B4PN3 (space group No. 215)
functional: MACE-MPA-0 (machine-learned potential)
V/N: 7.6 A^3/atom

SnGeBi2Te5 (space group No. 160)
functional: rev-vdW-DF2
V/N: 33.1 A^3/atom

rhombohedral sodium niobate (space group No. 161)
functional: PBE
V/N: 12.4 A^3/atom
measured: volume 11.93 Å³/atom (84 K, diffraction)

YScAl2N4 (space group No. 10)
functional: optB88-vdW
V/N: 10.8 A^3/atom

purple plague (AuAl2) (space group No. 225), at 1.5 gigapascals
functional: PBE
V/N: 18.3 A^3/atom
measured: AuAl2 (Fm-3m) at ambient pressure: volume 18.00 Å³/atom (diffraction)

NiAg (space group No. 166), +0.5% axial strain in the [0001] direction
functional: PBEsol
V/N: 13.6 A^3/atom

CaZn2P2 (space group No. 164)
functional: PBEsol+D3(BJ)
V/N: 17.8 A^3/atom
measured: volume 19.31 Å³/atom (diffraction)

WSiC2 (space group No. 156), (0001) in-plane biaxial strain of +0.75%
functional: PET-OMat-S (machine-learned potential)
V/N: 11.9 A^3/atom

nickel, (111) in-plane biaxial strain of -1%
functional: MEAM (force field)
V/N: 10.8 A^3/atom
measured: unstrained Ni (Fm-3m): volume 10.94 Å³/atom (diffraction)

AgPd2Sb2 (space group No. 164), at 2 gigapascals
functional: PBE
V/N: 20.1 A^3/atom

HgZnSeTe (space group No. 160), (10-10) in-plane biaxial strain of -2%
functional: Stillinger-Weber (force field)
V/N: 27.2 A^3/atom

Hf2TiVN4 (space group P4mm)
functional: PBEsol
V/N: 10.3 A^3/atom

Nb3C2 (space group No. 194)
functional: r2SCAN
V/N: 13.4 A^3/atom

Al3P2As (space group No. 44)
functional: PBEsol+D3
V/N: 21.2 A^3/atom

PbGe11 (space group P3m1)
functional: PBEsol
V/N: 24.1 A^3/atom

Na2Ge2Br3I3 (space group No. 47), at 1.5 gigapascals
functional: PBE
V/N: 34.8 A^3/atom

Ga2B3N3Sb2 (space group Cm)
functional: PET-MAD-S 1.6 (machine-learned potential)
V/N: 13.7 A^3/atom

rock-salt tin antimonide (space group No. 225), (001) in-plane biaxial strain of +2%
functional: PET-OMAD-S (machine-learned potential)
V/N: 29.1 A^3/atom
measured: unstrained SnSb (Fm-3m): volume 28.79 Å³/atom (diffraction)

Ge5Sn7 (space group No. 156)
functional: MACE-MPA-0 (machine-learned potential)
V/N: 30.2 A^3/atom

Co3Sn3Si (space group No. 8)
functional: PET-OMat-S (machine-learned potential)
V/N: 17.0 A^3/atom

tungsten trioxide (space group No. 63), (010) in-plane biaxial strain of +0.8%
functional: PET-OMAD-S (machine-learned potential)
V/N: 14.1 A^3/atom
measured: unstrained WO3 (P21/c): volume 13.24 Å³/atom (diffraction)

TiPt3Si3Ge (space group No. 6), +1% axial strain in the [010] direction
functional: PBE
V/N: 16.0 A^3/atom

Y2ScTiO6 (space group I4/m)
functional: MACE-MPA-0 (machine-learned potential)
V/N: 12.1 A^3/atom

Ti3Mo2Cu5 (space group No. 156)
functional: EAM (force field)
V/N: 15.1 A^3/atom